DFT results

According to LDA, cassiterite (tin dioxide) has a hole effective mass (harmonic mean over directions) of 1.396 m0. According to mBEEF, Sr2MgH6 in P-3m1 (+1% uniaxial strain along [11-20]) (remark: doubtful) has an electron effective mass of 0.45 m0. At the HSE06 level, Sn2NiF6 in P-3 (AFM stacking of FM (10-11) layers) (remark: doubtful: it includes the strain energy of another functional's geometry) shows a total energy minus that of the run with ferromagnetic starting moments of 3.33 meV per Ni atom. According to r2SCAN+rVV10, IrPtNi3Al5 in P4mm (remark: doubtful: it includes the strain energy of another functional's geometry) has a heat of formation of -0.8 eV per atom. According to PBEsol, NpNi2Ge2 in I4/mmm has a volume per atom of 16 Å^3/atom. According to PBEsol+DMFT, YCu2O4 in I41/a (+3% (001) biaxial strain) has a long-time d-shell moment in the paramagnet (maximum over sites) of 0.331 μB, a largest equal-time local magnetic moment of any d shell of 0.864 μB and a quasiparticle mass enhancement of 2.178. At the PBEsol level, Ag2CuSbSe4 in Fmm2 shows a D(E) averaged from about 0.4 eV below to about 0.4 eV above E_F of 0.415 states/eV per atom. According to PBEsol+SOC, LaNiO2 in R-3m (remark: doubtful) has a D(E) averaged from about 0.2 eV below to about 0.2 eV above E_F of 1.097 states/eV per atom. At the HSE06 level, NbWMn4 in P-3m1 (+3% biaxial strain in the (0001) plane, other dimensions held) shows a computed band gap of 0.0 eV. According to HSE06+D3, Ga7AlTeSe7 in P3m1 (-1% uniaxial strain along [1-100]) has a volume per atom of 26 Å^3/atom. According to r2SCAN, Nb2Ni in P4/nmm has a heat of formation of -0.1 eV per atom. At the r2SCAN level, Mg2La3Sn in Cmmm shows a volume per atom of 31 Å^3/atom. At the rVV10 level, UPb in Pm-3m shows a volume per atom of 29 Å^3/atom. In experiments on UPb (I41/amd), the volume is 27.57 Å³/atom (diffraction). At the mBEEF level, Sc3Au2Ag in P4/mmm shows a heat of formation of -0.8 eV per atom. At the rev-vdW-DF2 level, VTaCSe2 in P3m1 (remark: doubtful: it includes the strain energy of another functional's geometry) shows a heat of formation of -0.8 eV per atom. According to PBEsol, ordered In0.5Al0.5Se in Cm has a volume per atom of 26 Å^3/atom. At the PBE+U level, EuNi10Ga3 in Fmm2 shows a net spin moment of 0.5 μ_B/atom. At the MS2 level, Au5CoNi2 in I4/mmm (remark: doubtful: it includes the strain energy of another functional's geometry) shows a heat of formation of 0.1 eV per atom. At the r2SCAN+D3(BJ) level, C32H34N2O2Te2 in P-1 (remark: doubtful) shows a lattice parameter along the a axis of 5.071 Å and a cell parameter along the c axis of 15.87 Å. At the HSE06+D3(BJ) level, C9H8BrNO in P-1 (under 6 GPa pressure) shows a computed smallest direct gap of 3.840 eV. At the TASK level, Cd2NF in Fd-3m shows a computed band gap of 0.0 eV. In experiments on Cd2NF (alloy, Fm-3m), the optical gap is 2.48 eV (298 K, UV-vis diffuse reflectance). At the PBEsol level, MgLuPd4In2 in R-3m shows a ρ of 10.28 g/cm3, a mean distance to the closest neighbouring atom of 2.759 Å, a lattice parameter along the a axis of 4.616 Å, a cell parameter along the c axis of 22.44 Å and an average distance from the Lu site to its 14 nearest neighbors of 3.026 Å. At the PBEsol level, Sr2Ca2Mg2P2BiSb in Cm shows a lattice parameter along the a axis of 16.63 Å, a lattice parameter b of 4.425 Å, a cell parameter along the c axis of 7.654 Å, a ρ of 4.107 g/cm3, a mean distance to the closest neighbouring atom of 2.790 Å and a lattice parameter β (conventional cell) of 90.31 deg. According to SevenNet-0 (machine-learned potential), W2Co2Ni3 in Cmmm (remark: without LO-TO splitting) has an ω_max(Γ) of 323 cm-1.